DFT results

formula  space group  system  experimental value  method  remark  result
(11-20) ordered AlP<sub>0.5</sub>Sb<sub>0.5</sub> surface  R3m  slab thickness = 14.4 Å  -  PET-OMAD-S+D3(BJ) (machine-learned potential)  -  surface energy 0.87 J/m²
(11-20) MoSiC<sub>2</sub> surface  P3m1  slab thickness = 9.3 Å  -  r2SCAN+rVV10  doubtful: it includes the strain energy of another functional's geometry  surface energy 2.29 J/m²
W3MoSSe7  P3m1  Bi substituting for W (site 3 of 3), 1 in 9  -  r2SCAN+rVV10  doubtful  net spin moment of the cell 0.324 μB; largest spin moment on one atom 0.077 μB
(0 0 1) pyrite-type CdSe<sub>2</sub> surface  -  slab thickness = 13.5 Å  -  PBE0@PBE  -  calculated band gap 2.08 eV
ordered AlAs<sub>0.5</sub>P<sub>0.5</sub>  P-4m2  -  -  HSE06  doubtful: it includes the strain energy of another functional's geometry  energy of mixing from AlAs and AlP in the F-43m structure 8.937 meV/atom
ordered PtGe<sub>0.5</sub>Si<sub>0.5</sub>  -  thin film exposing the (100) face, ~8 Å thick ({110} of the parent tetragonal lattice), outermost Ge replaced by Ta  -  PW91  -  work function 4.74 eV
(1 0 0) theta-Al<sub>2</sub>O<sub>3</sub> surface  C2/m  slab thickness = 22.9 Å  Al2O3 (phase not stated): mean surface energy = 0.905 J/m² (face)  PBE+D3(BJ)  doubtful: it includes the strain energy of another functional's geometry  surface energy 1.02 J/m²
orthorhombic GeS  Pnma  -  volume = 20.48 Å³/atom (diffraction)  rev-vdW-DF2  -  volume 20.8 Å³ per atom
HfSeTe  P3m1  sheet, 5 layers  -  PW91  -  density of states within about 0.2 eV of the Fermi level 0.214 states/eV per atom
ordered Ge<sub>0.3</sub>Si<sub>0.7</sub>  Cm  -  -  LDA  -  lattice constant a 6.685 Å; lattice constant b 3.860 Å; lattice constant c 15.90 Å
(0 0 1) rock-salt NbC surface  -  slab thickness = 6.7 Å  NbC (Fm-3m): mean surface energy = 2.35 J/m²  PBEsol  doubtful: it includes the strain energy of another functional's geometry  surface energy 1.72 J/m²
NaTl-type LiZn  Fd-3m  (111) surface, 14.0 Å film  -  r²SCAN  -  work function 2.92 eV
SnGeSb<sub>4</sub>Te<sub>8</sub>  C2/m  two-dimensional crystal, 2L  -  LDA  -  ionization energy 4.66 eV
Rb2MoO4  P-1  -  -  r²SCAN  -  calculated widest gap near the Fermi level 4.841 eV; calculated gap between filled and empty levels 4.841 eV
Ag<sub>3</sub>Na<sub>5</sub>O<sub>4</sub>  I4/mmm  -  -  PBE  -  lattice constant a 6.891 Å; lattice constant c 8.357 Å
Mg<sub>9</sub>Te<sub>8</sub>S  Cm  intermediate pair configuration  -  PBEsol  -  calculated widest gap near the Fermi level 2.273 eV; calculated gap between filled and empty levels 2.273 eV